Calculated properties

Cd₆S₅Se (P3m1) by DFT (PBEsol) => directional harmonic mean hole mass ⟨1/mh*⟩⁻¹ 0.348 m₀, VRH shear modulus G 16.87 GPa, isotropic Young's modulus in the Voigt–Reuss–Hill (VRH) scheme 46.23 GPa, stiffness matrix element C11 83.27 GPa, stiffness matrix element C12 50.64 GPa
RbK₂Mn₂F₇ (I4/mmm) by DFT (PBE) (remark: not the ground state) => lowest ω_opt(Γ) (< 0 if imaginary) 58.69 1/cm
CoPt₂PdSi₄ (Pm), -1% biaxial strain in the (100) plane by PET-OMat-S (machine-learned potential) => cell volume per atom 14.2 A^3/atom
NbW₆MoPt₄ (Pm), +1% biaxial strain in the (010) plane by DFT (PBEsol) => lattice constant a 4.787 Å, unit-cell edge length b 4.441 Å, cell length c 8.893 Å, D_calc 18.20 g/cm3, average distance from each atom to its closest neighbor 2.693 Å, shortest Pt–X distance (X in the first shell) 2.655 Å
cubic perovskite PbVO₃ by PW91 => computed band gap 0.00 eV
YScInN₃ (Imm2), +3.6% shear strain between [001] and [100] by DFT (PBEsol) => lowest ω_opt(Γ) (< 0 if imaginary) 113.5 1/cm, ε∞ (isotropic average) 9.502, long-wavelength index of refraction (isotropic average) 3.083
Y2ZrO5 (C2/c), +2.25% biaxial strain in the (001) plane by HSE06 hybrid DFT => computed band gap 5.84 eV
BN (P-6m2), -0.8% biaxial strain in the (0001) plane by r2SCAN+rVV10 => E_strain 4.262 meV/atom, average in-plane normal stress (+ tensile, − compressive) -9.504 GPa
In2GaN2As (Imm2) by DFT (PBEsol) (remark: without LO-TO splitting) => ω_max(Γ) 557 1/cm
Ag₂As₂S₃Te₃ (Cm) by DFT (PBE) => cell volume per atom 30.7 A^3/atom
Mo₃WSe₈ (Pmm2) by DFT-LDA => cell volume per atom 19.5 A^3/atom
body-centered cubic nickel, at 4.5 GPa by DFT-LDA => cell volume per atom 10.0 A^3/atom [measured: Ni (Fm-3m) at ambient pressure: volume = 10.94 Å³/atom (diffraction)]
Zr₅CuPb₃ (P6₃/mcm) by EAM (force field) (remark: doubtful: it relaxed to a cell whose proportions differ from the given one's by over 8%) => lowest ω_opt(Γ) (< 0 if imaginary) -52.16 1/cm
praseodymium sesquioxide (P-3m1), +3% uniaxial strain along [1-100] by DFT (PBEsol) => computed band gap 0.00 eV [measured: unstrained Pr2O3 (P-3m1): band gap = 3.9 eV (single crystal, optical absorption edge)]
CoNi₃Ge₂Si₂ (Pm) by WC (remark: doubtful: it includes the strain energy of another functional's geometry) => formation energy -0.45 eV per atom
BiSbSeTe₂, 2D sheet by r2SCAN meta-GGA => computed band gap 1.16 eV
2H-SiGe by DFT (PBE) => cell volume per atom 21.9 A^3/atom
Ca₅Mn₂Sb₆ (Pbam) by DFT (PBE) => cell volume per atom 29.4 A^3/atom
Hf2ZrTiO8 (Pm), -1.6% biaxial strain in the (001) plane by PET-MAD-S 1.6 (machine-learned potential) => E_strain 4.620 meV/atom, average in-plane normal stress (+ tensile, − compressive) -4.243 GPa
Mg₂FeRhNi₄C₂ (I4/mmm) by PET-OMat-S (machine-learned potential) => lowest ω_opt(Γ) (< 0 if imaginary) 99.83 1/cm
BaSc2ZrO6 (P4/mmm) by r2SCAN+rVV10 => computed minimum vertical band gap 1.681 eV
PbSn₂SSe₂ (P-3m1), -2.4% biaxial strain in the (11-20) plane by DFT (PBEsol) => cell volume per atom 25.1 A^3/atom
Pb2TiSnO6 (Pmm2), +0.5% biaxial strain in the (001) plane by LAK => computed band gap 2.68 eV
Sr₂HfRuO₆ (I4/m) by HSEsol => magnetization M 0.20 μB/atom
CsCuBr3 (C2221), -0.5% biaxial strain in the (010) plane by DFT (PBEsol) => cell volume per atom 29.3 A^3/atom [measured: unstrained CsCuBr3 (C2221): volume = 30.98 Å³/atom (diffraction)]
L12 TaIr₃, +2.25% biaxial strain in the (001) plane by vdW-DF-C09 => lowest ω_opt(Γ) (< 0 if imaginary) 111.0 1/cm
ScTaN2 (P63/mmc), +1.5% shear strain between [11-20] and [0001] by rev-vdW-DF2 => density of states N(E) averaged over approximately EF ± 0.2 eV 0.016 states/eV per atom
FeCoMn₂ (Fm-3m), on the lattice of FeCoPd2 by DFT (PBE) => density of states N(E) averaged over approximately EF ± 0.2 eV 0.893 states/eV per atom, ⟨vF⟩ 2.586 10⁵ m/s, spin polarization around the Fermi energy 81.70 %, largest local magnetic moment (spin contribution) 2.935 Bohr magnetons
Pb₂HfZrO₆ (P4/mmm) by HSE06@PBE => computed band gap 3.51 eV
SrRu₂TiO₆ (P4/mmm) by LAK => computed band gap 0.00 eV
cubic Ca₃PCl₃ by PBEsol+D3(BJ) => directional harmonic mean hole mass ⟨1/mh*⟩⁻¹ 0.438 m₀
VWGe2Si2 (P4/mmm), -2% biaxial strain in the (001) plane by optB88-vdW => computed band gap 0.00 eV